Computed values

Formula & Symmetry & System & Functional & Remark & top zone-centre optical mode [cm⁻¹] & expt. \\
\hline
magnesium titanate (MgTiO$_{3}$) & P4mm & - & SevenNet-0 (machine-learned potential) & without LO-TO splitting & 828 & MgTiO3 (R-3): highest zone-centre phonon = 714 cm⁻¹ (powder, 293 K, Raman spectroscopy) \\
Be$_{2}$Ge$_{2}$P$_{3}$Sb & C2 & - & PBEsol & without LO-TO splitting & 601 & - \\
ScAuTe$_{2}$ & R$\bar{3}$m & - & MACE-MPA-0 (machine-learned potential) & without LO-TO splitting & 193 & - \\
LaIn$_{3}$ & Pm$\bar{3}$m & - & PET-MAD-S 1.6 (machine-learned potential) & without LO-TO splitting & 128 & - \\
HgZnSeTe & P$\bar{4}$m2 & - & PET-OMat-S (machine-learned potential) & without LO-TO splitting & 187 & - \\
SrPd$_{2}$Pb$_{2}$ & P4/nmm & - & PET-MAD-S 1.6 (machine-learned potential) & without LO-TO splitting & 154 & - \\
Ag$_{3}$Mn$_{3}$VTe$_{8}$ & R$\bar{3}$m & - & PBEsol & without LO-TO splitting & 212 & - \\
CTe2 & Cmce & at 3 GPa & HSE06+D3(BJ) & without LO-TO splitting & 1040 & - \\
Os$_{3}$Pd$_{4}$ & C2/m & - & PBEsol & without LO-TO splitting & 237 & - \\
Cu$_{2}$NiSn & P4/mmm & under uniaxial strain of -4.5% in the [110] direction, other dimensions fixed & r2SCAN & without LO-TO splitting & 277 & - \\
KLi2IrH6 & P-3m1 & - & SevenNet-0 (machine-learned potential) & without LO-TO splitting & 2096 & - \\
Cu6MgGe & P4/mmm & - & PBEsol & without LO-TO splitting & 307 & - \\